optB88-vdW predicts that a sheet of HfS2 has a conduction band minimum below the vacuum level of 5.28 eV.
GFN1-xTB (tight binding) gives zincblende InP a volume of 26.7 Å3/atom. As measured, it has a volume of 25.41 Å³/atom (diffraction).
DFT (r2SCAN) predicts that a P$_\text{S}$ center in pyrite-type OsS$_2$ (Pa$\bar{3}$, #205) (1 in every 32 substituted) (remark: doubtful) has a mean density of states in a window of roughly ±0.4 eV centred on E$_F$ of 0.156 states/eV per atom.
DFT-PBEsol gives a neutral V$_\text{S}$ center (site 5 of 5) in a sheet of W$_3$S$_5$Se (supercell of 27 atoms) (remark: doubtful) an ionization potential of 5.43 eV.
DFT (LDA) predicts that TiWC$_2$ (R$\bar{3}$m, #166) has a formation energy of -0.54 eV atom⁻¹.
PET-OMat-S+D3(BJ) (machine-learned potential) predicts that a chalcopyrite-type ZnSnSb$_2$(110) slab (t$_{film}$ = 9.0 Å) has a surface formation energy of 0.62 J m⁻².
DFT-PBEsol predicts that YTaW$_4$ (F$\bar{4}$3m, #216) has a volume of 18.2 Å3/atom.
optB88-vdW gives a Nb$_\text{Mo}$ center in ReO3-type MoO$_3$ (Pm$\bar{3}$m, #221) (1 in every 8 substituted) (remark: doubtful) a mean density of states in a window of roughly ±0.4 eV centred on E$_F$ of 0.237 states/eV per atom.